First-principles data

- rock-salt sodium chloride (Fm-3m): PBEsol volume 22.1 Å³/atom; vs measured: volume = 22.19 Å³/atom (diffraction)
- Mg3SbAs (C2/m): LDA volume 22.7 Å³/atom
- hexagonal close-packed sodium: PBE volume 38.0 Å³/atom; vs measured: volume = 37.81 Å³/atom (5 K, diffraction)
- fcc lanthanum (Fm-3m), biaxial ε∥ = -2%, (001) plane: PBEsol volume 32.4 Å³/atom; vs measured: unstrained La (Fm-3m): volume = 37.30 Å³/atom (diffraction)